First-principles data

Compound; Symmetry; System; Functional; Remark; Result; measured
Ta2Bi4O11; P-1, #2; -; HSE06; -; "computed Eg^dir 4.14 eV; crystallographic density Dx 9.16 g/cm3; E_hull (compound itself excluded from the hull) -1 meV/atom"; Ta2Bi4O11 (phase not stated): density = 9.306 g/cm³ (from XRD lattice parameters)
Hf3Ti2GeB8; P-6m2; -; PBEsol; -; bulk modulus 227 GPa; -
ZnYGe(10-14) surface; P63/mmc, #194; -; r²SCAN; -; workfunction 3.95 eV; -
AgZr3; Pm-3m, #221; -; r2SCAN+rVV10; -; average volume per atom 21.0 Å³/atom; AgZr3 (P4/mmm): volume = 20.78 Å³/atom (diffraction)
Sn4S5(110) surface; I4/m, #87; -; r²SCAN; -; surface energy σ 0.14 J m⁻²; -
Tm3O4F; R-3m, #166; -; r²SCAN; 4f moments left out; net magnetization 0.00 μB per atom; -
ordered KGeTa0.25Nb0.75O5; P21, #4; -; r²SCAN; -; ΔEf -2.44 eV per atom; -
ordered K0.25Na0.75TaSi2O7; P1, #1; -; r²SCAN; -; average volume per atom 14.4 Å³/atom; -
Mo2SiSe2S4; P21/m; -; r2SCAN+rVV10; -; ΔEf -0.80 eV per atom; -
Ga2HgS2; P-6m2, #187; -; r2SCAN+rVV10; -; net magnetization 0.00 μB per atom; -
TlSbTe2; R-3m, #166; -; r2SCAN+rVV10; -; computed E_gap 0.21 eV; -
Sc7As4Te3; R-3m; -; PBEsol; -; computed E_gap 0.00 eV; -
Sc7O2N5; P-1, #2; -; r²SCAN; -; bulk modulus 207 GPa; -
Zn4Au3Rb3; P-3m1, #164; elements: Au and Zn; r²SCAN; -; lowest Au–Zn antisite pair formation energy 0.42 eV; -
MgY3LiAs4; R3m, #160; -; r2SCAN+rVV10; -; average volume per atom 22.7 Å³/atom; -
Dy8CP6; Fm-3m, #225; -; r²SCAN; -; "crystallographic density Dx 7.09 g/cm3; E_hull (compound itself excluded from the hull) 22 meV/atom; density of states at the Fermi level 0.25 per eV per atom"; -